Simulation summary

| compound | space group | case | theory | remark | highest phonon wavenumber at q = 0 (without LO–TO splitting) [1/cm] | experiment |
|---|---|---|---|---|---|---|
| TaP | P63/mmc | at 7.5 GPa | GGA-PBEsol | without LO-TO splitting | 452 | TaP (I41md) at ambient pressure: highest zone-centre phonon 411 cm⁻¹ (single crystal, Raman at room temperature) |
| PbB2GeO6 | R-3 | - | GGA-PBE | without LO-TO splitting | 1189 | - |
| 2H delafossite CuInO2 | - | - | GGA-PBEsol | without LO-TO splitting | 714 | CuInO2 (3-layer polytype, R-3m): highest zone-centre phonon 678 cm⁻¹ (powder, Raman) |
| BaSr2O3 | P-3m1 | -2% uniaxial deformation along [0001] | SevenNet-l3i5 (machine-learned potential) | without LO-TO splitting | 400 | - |
| GeSi2 | P-3m1 | - | GFN1-xTB (tight binding) | without LO-TO splitting | 435 | - |
| Al3PAs2 | I-4m2 | +1.5% uniaxial strain along [100] | LDA | without LO-TO splitting | 423 | - |
| PbCdSSe | R3m | - | PET-OMAD-S (machine-learned potential) | without LO-TO splitting | 207 | - |
| TiSi | F-43m | under 12 GPa pressure | GGA-PBEsol | without LO-TO splitting | 390 | - |